Compound  Symmetry  System  Theory  Remark  Mean atomic volume [Å^3/atom]  lab value
Ge3SeS5  R3, No. 146  -  SCAN+rVV10  -  20.4  -
ZnGa2SeS3  Cm, No. 8  -  PET-OMat-S+D3(BJ) (machine-learned potential)  -  21.2  -
LiC2Se2  C2/m, No. 12  -  HSE  -  21.7  -
Mg3Sc2Ru  P4/mmm  -  DFT-LDA  -  19.8  -
MgCuO2  P4/mmm, No. 123  -  OFR2  -  9.9  -
SiGe  Imm2  at 1 GPa  GFN1-xTB (tight binding)  -  24.0  -
In3GaTe2SeS  Cm, No. 8  -  r2SCAN+D3(BJ)  -  31.4  -
SrAlSiP3  P21  -  PET-OMAD-S (machine-learned potential)  -  23.1  -
tetradymite-type Sb2SeTe2  R-3m  -  rVV10  -  32.1  volume 30.32 Å³/atom (302 K, diffraction)
BaSrTiSeS3  P21  -  HSE  doubtful: two programs disagree under PBEsol  28.4  -
NaAuS2  Pmmm  -  TPSS  -  23.6  -
Ti2MoAlN2  Imm2, No. 44  at 12 GPa  HSE  -  11.3  -
La4NiIr3  Pm, No. 6  -  r²SCAN  -  29.5  -
In4NPAs2  R3m, No. 160  +1% uniaxial strain along [1-100]  r²SCAN  -  24.5  -
ordered Ta0.5Nb0.5P  Pmm2, No. 25  -  r2SCAN+SOC  -  15.8  -
MgZn3S2Se2  Fmm2, No. 42  -  r²SCAN  -  21.9  -
Ba2CoIn  R3m, No. 160  -  BEEF-vdW  -  40.4  -
GaAlNSb  Pmn2_1, No. 31  -  PBEsol+D4  -  17.1  -
PbSi7C8  R3m  -  PET-OMat-S+D3(BJ) (machine-learned potential)  -  11.1  -
HfRuVSi2  I-4m2, No. 119  -  DFT-LDA  doubtful  14.7  -
HfTiSe2Te2  P2/m  -  DFT-LDA  -  24.0  -
L12 NbRu3  -  -1.6% biaxial strain in the (111) plane  r2SCAN+rVV10  -  14.2  -
Cu2GeS2Se  Imm2, No. 44  -  GGA-PBEsol  -  19.0  -
Ca2Zn3Si  R-3m, No. 166  -  MACE-MPA-0 (machine-learned potential)  -  19.3  -